Task: estimate the r2SCAN+rVV10 result for ZnAl2TaS6 [I41md].
Answer: volume 18.9 Å³ per atom

Q: What does r²SCAN give for HfZn$_3$ [#221]?
A: The volume is 16.0 Å³ per atom.

Q: What does r2SCAN+rVV10 give for FeAlSb [#127]?
A: The volume is 17.6 Å³ per atom.

Task: estimate the r2SCAN+U result for MnPtO$_3$ [#161].
Answer: volume 11.1 Å³ per atom

Q: What does r2SCANh give for Li$_6$Mg$_6$GaAlP$_8$ [#111]?
A: The volume is 18.6 Å³ per atom.

Task: estimate the HSE06 result for Zr$_7$O$_{10}$(NO)F$_9$ [#158].
Answer: volume 13.7 Å³ per atom

Task: estimate the r2SCAN+rVV10 result for ScAlZrSe5 [C2/m].
Answer: volume 25.4 Å³ per atom

Task: estimate the r²SCAN result for LiIr$_2$B [#123].
Answer: volume 12.1 Å³ per atom

Task: estimate the r²SCAN result for Y$_3$ScO$_6$ [#148].
Answer: volume 14.1 Å³ per atom

Q: What does r2SCAN+rVV10 give for Sc2MnAlBi [P1]?
A: The volume is 22.2 Å³ per atom.

Measurements on BaSnO3 (Pm-3m) find a volume of 13.87 Å³/atom (diffraction).
Q: What does r²SCAN give for perovskite barium tin oxide?
A: The volume is 14.1 Å³ per atom.

Q: What does r²SCAN give for Ca$_2$WAl [#176]?
A: The volume is 24.5 Å³ per atom.